First-principles data

BaPSn (P4/nmm) by r2SCAN+rVV10 → average volume per atom 32.1 Å3/atom
PbPdY (F-43m) by r²SCAN → average volume per atom 25.0 Å3/atom
ZnIn2GeN4 (I-42m) by r2SCAN+rVV10 → average volume per atom 13.3 Å3/atom
N3Na3Re (P21/c) by r²SCAN → average volume per atom 15.0 Å3/atom
In3Pt2Y3 (P-62m) by r²SCAN → average volume per atom 23.3 Å3/atom
NiSb7As24Te48 (P1) by r2SCAN+rVV10 → average volume per atom 30.9 Å3/atom
Cs8Cu16Se32V7W (P1) by r2SCAN+rVV10 → average volume per atom 25.9 Å3/atom
cubic OSZr by r²SCAN → average volume per atom 15.6 Å3/atom [experiment: volume 15.40 Å³/atom (diffraction)]
Bi3S6Sc (P21/m), no spin by r²SCAN → average volume per atom 23.6 Å3/atom
RuTa3S6 (P6322), no spin by r2SCAN+rVV10 → average volume per atom 16.9 Å3/atom
MgNa4Se6Si2 (C2) by r²SCAN → average volume per atom 23.4 Å3/atom
CaRh2Sn4 (Pnma) by r²SCAN → average volume per atom 21.1 Å3/atom
Bi2La3Te (Immm) by r²SCAN → average volume per atom 36.0 Å3/atom
AsMgPSn (I212121) by HSE06+D3 → average volume per atom 25.1 Å3/atom
Sn6SiO8 (P63mc) by HSEsol → average volume per atom 17.7 Å3/atom [experiment: volume 18.77 Å³/atom (diffraction)]
Se4SnZr (Imm2) by HSEsol → average volume per atom 26.3 Å3/atom
Mg2N3W (C2/c) by r²SCAN → average volume per atom 11.8 Å3/atom
F2O2S (P41212) by r2SCAN+rVV10 → average volume per atom 14.0 Å3/atom
N4Sr3W (Pmn21) by r²SCAN → average volume per atom 19.4 Å3/atom
3C-SiC (F-43m) by r2SCANh → average volume per atom 10.3 Å3/atom [experiment: volume 10.35 Å³/atom (diffraction)]
Al2LiMgPd2 (Pmc21) by r²SCAN → average volume per atom 15.1 Å3/atom
TiV3 (Cmmm) by r²SCAN → average volume per atom 14.5 Å3/atom
O2Zr5 (C2/c) by r2SCAN+rVV10 → average volume per atom 17.0 Å3/atom
fcc As, no spin by r²SCAN → average volume per atom 19.1 Å3/atom [experiment: As (R-3m): volume 21.52 Å³/atom (299 K, diffraction)]
Ag24BiO32P7 (I23) by r2SCANh → average volume per atom 13.8 Å3/atom
CsLiSe (P4/nmm) by r²SCAN → average volume per atom 29.2 Å3/atom
rock-salt SnTe (Fm-3m) by r²SCAN → average volume per atom 32.3 Å3/atom [experiment: volume 31.45 Å³/atom (diffraction)]
chalcopyrite AlCuTe2 by r²SCAN → average volume per atom 27.4 Å3/atom
CsS2Sm (R-3m) by r2SCAN+rVV10 → average volume per atom 29.9 Å3/atom
AgNO3 (R3m) by HSE06 → average volume per atom 13.3 Å3/atom [experiment: AgNO3 (Pbca): volume 12.97 Å³/atom (diffraction)]
AlPtTi (P63/mmc), no spin by r²SCAN → average volume per atom 15.2 Å3/atom
MgAl2O4 spinel (Fd-3m) by r²SCAN → average volume per atom 9.4 Å3/atom [experiment: volume 9.42 Å³/atom (diffraction)]